First-principles data

In the lab, CaMgZnN2 (alloy, P-3m1) shows a band gap of 2.45 eV (300 K, band-to-band photoluminescence peak). DD-RSH-CAM with spin-orbit coupling gives trigonal CaMgZnN2 (calcium magnesium zinc nitride) (P3m1, trigonal) a theoretical E_gap of 2.75 eV.
DFT (PBE) predicts that ThPtBi (F-43m) has a theoretical E_gap of 0.00 eV.
DFT (r2SCAN) predicts that tetragonal GaRaBO4 (I-4, tetragonal) has a theoretical E_gap of 4.40 eV.
As measured, GeTe (R3m) has a band gap of 0.6 eV (distorted rock salt). hybrid DFT (HSE06) gives alpha-GeTe (R3m, rhombohedral) a theoretical E_gap of 0.78 eV.